First-principles data

Task: estimate the PET-OMat-S (machine-learned potential) result for CuMoN2 in #194 (remark: without LO-TO splitting).
Answer: ω_max(Γ) 596 cm^-1

Q: What does GGA-PBE give for MgLiSn in F-43m (remark: without LO-TO splitting)?
A: The ω_max(Γ) is 372 cm^-1.

Task: estimate the GGA-PBE result for ordered Sc0.25Ga0.25Al0.5N in #99 (ε_[100] = -3%, uniaxial) (remark: without LO-TO splitting).
Answer: ω_max(Γ) 719 cm^-1

Q: What does MACE-MPA-0 (machine-learned potential) give for KBiAlTaO6 in #99 (remark: without LO-TO splitting)?
A: The ω_max(Γ) is 752 cm^-1.

Task: estimate the PET-OMat-S+D3(BJ) (machine-learned potential) result for a 2D sheet of BiSbSe2Te (ε_biax = +2.25% in plane) (remark: without LO-TO splitting).
Answer: ω_max(Γ) 179 cm^-1

Task: estimate the PET-MAD-S 1.6 (machine-learned potential) result for Ge3C in #156 (remark: without LO-TO splitting).
Answer: ω_max(Γ) 620 cm^-1

Q: What does SevenNet-0 (machine-learned potential) give for RuVO4 in #14 (remark: without LO-TO splitting)?
A: The ω_max(Γ) is 511 cm^-1.

Task: estimate the GGA-PBE result for ordered AlAs0.5Sb0.5 in #160 (under biaxial strain of -1.6% in the (0001) plane) (remark: without LO-TO splitting).
Answer: ω_max(Γ) 352 cm^-1

Q: What does SevenNet-0 (machine-learned potential) give for NbFe6Si6 in #191 (remark: without LO-TO splitting)?
A: The ω_max(Γ) is 410 cm^-1.

Q: What does GGA-PBE give for Zr3GeO8 in #12 (remark: without LO-TO splitting)?
A: The ω_max(Γ) is 752 cm^-1.

Q: What does WC give for AgGa in Pm-3m (remark: without LO-TO splitting)?
A: The ω_max(Γ) is 120 cm^-1.

Q: What does GGA-PBE give for niobium arsenide (NbAs) in #109 (under biaxial strain of +1.2% in the (001) plane) (remark: without LO-TO splitting)?
A: The ω_max(Γ) is 252 cm^-1.
When NbAs (I41md) is measured, the highest zone-centre phonon is 268 cm⁻¹ (at room temperature, by Raman spectroscopy, on a single crystal).

Q: What does PET-OMat-S (machine-learned potential) give for RuCoAl2 in P4/mmm (at 9 GPa) (remark: without LO-TO splitting)?
A: The ω_max(Γ) is 395 cm^-1.

Q: What does PET-OMAD-S (machine-learned potential) give for InGa3B2Sb6 in P3m1 (remark: without LO-TO splitting)?
A: The ω_max(Γ) is 516 cm^-1.

Q: What does rigid-ion Morse (force field) give for ordered SrZr0.5Ti0.5O3 in #38 (input structure: Amm2 (No. 38)) (remark: doubtful; without LO-TO splitting)?
A: The ω_max(Γ) is 963 cm^-1.

Q: What does PET-OMAD-S (machine-learned potential) give for a 2D sheet of germanium selenide (GeSe) (ε_biax = -1% in plane) (remark: without LO-TO splitting)?
A: The ω_max(Γ) is 225 cm^-1.

Q: What does PBE+D3(BJ) give for NbSe2Br2 in #12 (remark: without LO-TO splitting)?
A: The ω_max(Γ) is 337 cm^-1.

Q: What does GGA-PBEsol give for Y2ScAlO6 in #187 (under biaxial strain of -0.5% in the (0001) plane) (remark: without LO-TO splitting)?
A: The ω_max(Γ) is 817 cm^-1.

Task: estimate the r²SCAN result for Ga2AlAs2Sb in #156 (remark: without LO-TO splitting).
Answer: ω_max(Γ) 335 cm^-1

Q: What does PBE+rVV10L give for 1T-hafnium diselenide (under biaxial strain of +1% in the (0001) plane) (remark: without LO-TO splitting)?
A: The ω_max(Γ) is 210 cm^-1.

Q: What does GGA-PBE give for yttrium antimonide (YSb) in #225 (in the unit cell of ScSb) (remark: without LO-TO splitting)?
A: The ω_max(Γ) is 211 cm^-1.

Task: estimate the PET-OMat-S (machine-learned potential) result for wurtzite cadmium oxide (under biaxial strain of +2% in the (11-20) plane) (remark: without LO-TO splitting).
Answer: ω_max(Γ) 419 cm^-1
In the lab, unstrained CdO (rocksalt, Fm-3m) shows a highest zone-centre phonon of 262 cm⁻¹ (infrared measurements).

Q: What does GGA-PBE give for Cu3Au-type Pt3In (remark: without LO-TO splitting)?
A: The ω_max(Γ) is 174 cm^-1.

Q: What does PET-MAD-S 1.6 (machine-learned potential) give for CdCuAl2 in #164 (remark: without LO-TO splitting)?
A: The ω_max(Γ) is 290 cm^-1.